NaBiS₂ (Cmmm) by DFT (PBE) => electron band mass 0.15 m0
MnZnAsBr (P3m1), at 4 GPa by DFT (PBEsol) => density of states within about 0.2 eV of the Fermi energy 0.452 states/eV per atom, Fermi-surface average of v_F 3.865 10⁵ m/s, spin polarization around the Fermi energy -32.15 %, maximum spin magnetic moment on a single atom 3.752 μ_B
Ge3Si (P3m1), -1.5% uniaxial strain along [0001], other dimensions held by PET-MAD-S 1.6 (machine-learned potential) => lowest optical-branch frequency at the BZ center (negative for an imaginary mode) 70.37 cm^-1
CSi₅ (I4̄m2) by DFT (PBEsol) => lattice parameter a 3.569 Å, cell length c 15.41 Å, density 2.579 g/cm^3, mean nearest-neighbour (NN) spacing 2.160 Å, smallest first-neighbour distance of silicon 2.035 Å, first-shell Si bond distance (max.) 2.297 Å
Pb₂ScTaS₆ (C2/m) by DFT (PBE) (remark: doubtful) => electron band mass 0.45 m0
HfZrTi₄N₆ (C2/m) by SevenNet-0 (machine-learned potential) => ΔH_f -1.75 eV per atom
ZrTiSi₂ (Pmmn), with the lattice vectors of ZrTiGe₂ by DFT (PBEsol) => density of states within about 0.2 eV of the Fermi energy 0.444 states/eV per atom
TiSi₂ (Fm3̄m) by DFT (r2SCAN) => electronic density of states at the Fermi level N(E_F) 1.296 states/eV per atom, Fermi-surface average of v_F 3.359 10⁵ m/s
PtSeTe (P3m1) by vdW-DF2 (remark: doubtful: it relaxed to a cell whose proportions differ from the given one's by over 8%) => lowest optical-branch frequency at the BZ center (negative for an imaginary mode) 110.2 cm^-1
Sc₃BSn (Pm3̄m) by MACE-MPA-0 (machine-learned potential) => polycrystalline P-wave velocity 5.896 km s⁻¹, transverse elastic wave velocity in the polycrystal 3.737 km s⁻¹, elastic Debye temperature θ_D 451.2 K
ferroelectric orthorhombic HfO₂, uniaxial [010] strain of +1.6% by rev-vdW-DF2 => theoretical direct band gap 4.635 eV [experimental value: unstrained HfO2 (monoclinic, P21/c): smallest direct gap = 5.61 eV (powder, 300 K, diffuse reflectance)]
YCuOS (Pmm2) by DFT (PBEsol) => mean atomic volume 16.6 Å³/atom
NbSSe, sheet by DFT (PBEsol) => lattice parameter a 3.362 Å, mean nearest-neighbour (NN) spacing 2.500 Å, height difference Δz between the highest and lowest atoms 3.221 Å, smallest first-neighbour distance of sulfur 2.451 Å, first-shell S bond distance (max.) 2.451 Å
GeSi₃O₈ (Cmmm) by GLLB-SC => hole effective mass m_h* harmonically averaged over directions 1.579 m0
TiMoN (Fdd2) by PET-OMat-S (machine-learned potential) => configurational energy (Imma ordering taken as zero) -16.90 meV per atom
Hf₃Nb₂WN₆ (Cmmm) by DFT (PBE) => density of states within about 0.4 eV of the Fermi energy 0.430 states/eV per atom